First-principles data

Task: estimate the PBEsol result for Na5InSe2S2 [P21, No. 4] (+1% uniaxial strain along [001]).
Answer: volume 24.5 Å³/atom

Task: estimate the MACE-MPA-0 (machine-learned potential) result for AlGe2TaO6 [P4/mmm, No. 123].
Answer: volume 12.0 Å³/atom

Q: What does PET-MAD-S 1.6 (machine-learned potential) give for Ge3C [C2/m, No. 12]?
A: The volume is 16.8 Å³/atom.

Task: estimate the PBEsol result for Al7P2As5 [R3m].
Answer: volume 22.1 Å³/atom

Q: What does BLYP give for PbIrAs2 [R3m, No. 160] (at 4 GPa)?
A: The volume is 27.0 Å³/atom.

Task: estimate the LDA result for Tl4VSnF12 [P-3m1].
Answer: volume 14.9 Å³/atom

Task: estimate the PET-OMAD-S (machine-learned potential) result for HfTiRuN3 [P3m1].
Answer: volume 10.1 Å³/atom

Q: What does r2SCAN give for BeZnSeTe [P3m1]?
A: The volume is 22.9 Å³/atom.

Q: What does PBEsol give for HgMg4Te5 [I-4, No. 82]?
A: The volume is 33.5 Å³/atom.

Q: What does LDA give for W2SSe2Te [P3m1]?
A: The volume is 19.8 Å³/atom.

Task: estimate the rigid-ion Morse (force field) result for zirconium titanate (ZrTiO4) [Cmmm, No. 65] (-1% biaxial strain in the (001) plane).
Answer: volume 11.5 Å³/atom

Task: estimate the PET-OMat-S (machine-learned potential) result for NiAs-type MoN [P63/mmc] (+1.5% uniaxial strain along [11-20]).
Answer: volume 10.1 Å³/atom
Experimentally, unstrained MoN (P63mc) has a volume of 10.01 Å³/atom (diffraction).